Calculated properties

With PW91, we obtain for ScCu2InO4 (P-3m1) (-3% biaxial strain in the (0001) plane) a calculated band gap of 0.65 eV.

With WC, we obtain for orthorhombic TiNb (Cmmm, orthorhombic) a density of states at the Fermi level of 1.673 states/eV per atom, a mean Fermi velocity of 3.628 10⁵ m/s and an energy relative to the Pmmn structure of -67.34 meV/atom.

Measurements on unstrained AlAs (F-43m) find a volume of 22.67 Å³/atom (diffraction). With r2SCAN, we obtain for cubic aluminium arsenide (+1.6% biaxial strain in the (110) plane) a volume of 23.4 Å³ per atom.

With MACE-MPA-0 (machine-learned potential), we obtain for ZrPCl (P-4m2) a formation energy of -0.87 eV per atom.

When unstrained HfPtSi (Pnma) is measured, the volume is 15.91 Å³/atom (diffraction). With PET-MAD-S 1.6 (machine-learned potential), we obtain for orthorhombic HfPtSi (Pnma, orthorhombic) (+1.2% biaxial strain in the (001) plane) a volume of 16.2 Å³ per atom.

Calculations on Mg2Zn3O5 (R3m) (-1% uniaxial strain along [0001]) with rigid-ion Morse (force field) yield an energy relative to the unstrained cell of 0.607 meV/atom and a uniaxial stress, positive in tension of -1.605 GPa.

Calculations on trigonal ScGe₂SbTe₅ (P3m1, trigonal) with PBE (remark: doubtful: it includes the strain energy of another functional's geometry) yield a formation energy of -0.40 eV per atom.

Calculations on tetragonal PtMnO₂ (P4/mmm, tetragonal) with WC yield a net magnetic moment of 0.00 μB per atom.

Calculations on MgZnO2 (Pmn21) with rigid-ion Morse (force field) yield a volume of 11.8 Å³ per atom.

With PET-OMAD-S (machine-learned potential), we obtain for tetragonal InGaAl₂P₄ (P4̄2m, tetragonal) a volume of 21.5 Å³ per atom.

With AM05, we obtain for trigonal AlBN₂ (P3m1, trigonal) a lowest optical phonon at the zone centre (negative if imaginary) of 302.1 cm⁻¹ and a mean electronic relative permittivity of 4.918.

With PBE, we obtain for monoclinic GeSi₂O₆ (C2, monoclinic) (+2.4% biaxial strain in the (010) plane) a longest distance from Si to its first shell of neighbours of 1.649 Å and a strain normal to the (010) plane of -0.714 %.

With PBEsol, we obtain for rhombohedral Os₆GeAs (R3̄m, rhombohedral) a density of 18.48 g/cm³, a mean distance to the nearest neighbour of 2.519 Å, a lattice constant a of 4.299 Å, a lattice constant c of 21.71 Å and a mean distance from the Os site to its first shell of neighbours of 2.775 Å.

With PET-OMAD-S (machine-learned potential), we obtain for B2NP (R3m) (remark: without LO-TO splitting) a highest zone-center phonon frequency of 995 cm⁻¹.

Calculations on Zr2N2O (I4/mmm) with PBEsol yield a mean distance to the nearest neighbour of 2.035 Å, a lattice constant a of 3.992 Å, a lattice constant c of 11.02 Å and a mean distance from the Zr site to its 4 nearest neighbours of 2.101 Å.

Calculations on monoclinic Ga₆N₅P (Cm, monoclinic) (+1% biaxial strain in the (001) plane) with PBE yield a longest distance from N to its first shell of neighbours of 2.060 Å and a strain normal to the (001) plane of -0.707 %.

With B3LYP, we obtain for NaAuTe (P63/mmc) (+0.5% uniaxial strain along [0001]) a calculated smallest direct gap of 0.577 eV.

Calculations on L12 NbCo₃ (Pm3̄m, cubic) (at 7.5 GPa) with optB88-vdW yield a volume of 11.7 Å³ per atom.

Calculations on Ba2CaNb3O9 (Cmmm) (-1% uniaxial strain along [100]) with PBEsol yield a longest distance from Ba to its first shell of neighbours of 2.940 Å and a mean transverse strain of 0.322 %.

In the lab, Ag2O (Pn-3m) shows a volume of 17.98 Å³/atom (diffraction). With CHGNet 0.3.0 (machine-learned potential), we obtain for cubic disilver oxide (Pn3̄m, cubic) a volume of 19.1 Å³ per atom.

Calculations on trigonal ordered TiS₀.₂₅Se₁.₇₅ (P3m1, trigonal) with rev-vdW-DF2 yield a volume of 21.1 Å³ per atom.

With PBEsol, we obtain for AlGa2P3 (P3m1) a bulk modulus of 85 GPa.

As measured, Al2SiO5 (β) has a density of 3.25 g/cm³. Calculations on Al2SiO5 (Cmcm) with PBE yield a density of 3.531 g/cm³, a mean distance to the nearest neighbour of 1.795 Å, a lattice constant a of 3.574 Å, a lattice constant b of 9.296 Å, a lattice constant c of 9.175 Å and a shortest distance from Al to another atom of 1.831 Å.

Calculations on orthorhombic ordered Mo₀.₇₅W₀.₂₅Se₂ (Pmm2, orthorhombic) (+0.75% biaxial strain in the (010) plane) with LDA yield a hole mass (harmonic mean over directions) of 0.851 m_e.